DFT results

* L12 TiPd₃ in Pm-3m, uniaxial strain ε = +1.5% along [111]: DFT-PBEsol lowest optical phonon at the zone centre (negative if imaginary) 135.8 cm⁻¹
* In₂Ga₅P₆Sb in R3m: DFT-PBEsol lowest optical phonon at the zone centre (negative if imaginary) 31.51 cm⁻¹
* AlB3As4 in R3m, at 5 GPa: PET-MAD-S 1.6 (machine-learned potential) lowest optical phonon at the zone centre (negative if imaginary) 71.29 cm⁻¹
* YRhZn in Cmcm: DFT (LDA) (remark: doubtful: it includes the strain energy of another functional's geometry) energy of formation -0.67 eV per atom
* Li₂InGaS₃Se in P1: DFT (LDA) energy of formation -1.02 eV per atom
* RbAgSc2S4 in P-6m2, on the lattice of RbKSc2S4: DFT-r2SCAN (remark: without LO-TO splitting) top optical phonon 356 cm⁻¹
* GaAl₄P₂As₃ in I-4m2, uniaxial strain ε = +0.75% along [110]: DFT-r2SCAN mean transverse strain -0.236 %
* WTiSi₂ in P4mm: PET-OMAD-S (machine-learned potential) volume 14.2 Å³ per atom
* SnCu in P6/mmm: WC density of states within about 0.2 eV of the Fermi level 0.403 states/eV per atom
* La₂AgCu in Amm2: MS1 volume 26.6 Å³ per atom
* InGa₂Al₃Sb₆ in P3m1, (11-20) in-plane biaxial strain of -1%: DFT-r2SCAN lowest optical phonon at the zone centre (negative if imaginary) 28.99 cm⁻¹
* VRu₂ in Immm, (100) in-plane biaxial strain of -0.8%: DFT-r2SCAN volume 13.4 Å³ per atom
* defect chalcopyrite manganese thiogallate: DFT-PBEsol largest spin moment on one atom 4.097 μB
* Sn₃GeO₈ in P-4m2, (110) in-plane biaxial strain of +2%: G0W0+BSE refractive index at 589 nm with excitons 2.000
* Rb₂AsOF₅ in I4mm, (110) in-plane biaxial strain of -0.5%: vdW-DF2 energy relative to the unstrained cell 0.195 meV/atom, mean in-plane stress, positive in tension -0.133 GPa
* Ba₄BiTe₂Br in I4/mmm: r²SCAN+D4 volume 43.2 Å³ per atom
* AgCuAl₄ in P4/mmm: DFT-r2SCAN density of states within about 0.4 eV of the Fermi level 0.252 states/eV per atom, highest zone-centre vibration of the computed cell 324.5 cm⁻¹
* NaGdSe₂ in R-3m, (0001) in-plane biaxial strain of -2.4%, no out-of-plane cell relaxation: BLYP+U largest spin moment on one atom 6.865 μB
* BaCaN₄ in C2: r²SCAN+D4 computed band gap 0.00 eV
* NiCu3 in Cmmm: DFT-PBEsol energy of formation 0.01 eV per atom
* Ca₅NbO₆ in C2/m: PET-OMat-S (machine-learned potential) lowest optical phonon at the zone centre (negative if imaginary) 153.3 cm⁻¹
* MoH in P6₃/mmc: DFT-r2SCAN lattice constant a 2.910 Å, lattice constant c 4.749 Å, density 9.244 g/cm³, mean distance to the nearest neighbour 2.057 Å, mean distance from Mo to its 6 nearest neighbours 2.057 Å
* Na₂CdSnSe₃S in P1: DFT-r2SCAN mean electronic relative permittivity 4.656, long-wavelength refractive index (mean over directions) 2.158
* Mn2CoSn in F-43m, +2% biaxial strain in the (111) plane: DFT-r2SCAN lattice constant a 6.262 Å, density 7.782 g/cm³, mean distance to the nearest neighbour 2.631 Å, shortest distance from Sn to its first shell of neighbours 2.663 Å, longest distance from Sn to its first shell of neighbours 2.728 Å, strain normal to the (111) plane -1.214 % [lab value: unstrained Mn2CoSn (F-43m): a = 6.059 Å (polycrystal, powder XRD)]
* Sc₂TiGaC in P4/mmm: PET-OMat-S (machine-learned potential) lowest optical phonon at the zone centre (negative if imaginary) 125.7 cm⁻¹
* SnBrI3 in P21, at 1 GPa: HSE06+D3(BJ) computed band gap 2.50 eV
* ZrRhBi in F-43m, +1% biaxial strain in the (001) plane: optB88-vdW computed band gap 0.87 eV
* AgBiSTe in R3m: DFT-HSE06 volume 25.7 Å³ per atom
* W₃Te₅Se in Cm: r²SCAN+rVV10 (remark: doubtful) mean electron mass 0.62 electron masses
* Al₄TeS₃ in Cm: PET-MAD-S 1.6+D3(BJ) (machine-learned potential) bulk modulus 33 GPa
* Sc3In2YN6 in P2/m: DFT (LDA) (remark: doubtful) hole mass (harmonic mean over directions) 0.639 m_e
* CdHgZn₂S₄ in R3m, uniaxial strain ε = -4.5% along [11-20]: DFT-HSE06 lattice constant a 4.008 Å, lattice constant c 39.89 Å, density 5.314 g/cm³, mean distance to the nearest neighbour 2.402 Å, shortest distance from Hg to its first shell of neighbours 2.496 Å, longest distance from Hg to its first shell of neighbours 2.528 Å